First-principles data

formula; symmetry; system; functional; result; experimental value
BHf₂; R3̄m; -; DFT (PBEsol); density of states within about 0.2 eV of the Fermi level 0.520 states/eV per atom; -
zinc-blende beryllium telluride; -; +1.5% shear strain between [110] and [001]; revPBE0; calculated band gap 3.38 eV; unstrained BeTe (zincblende, F-43m): band gap 2.7 eV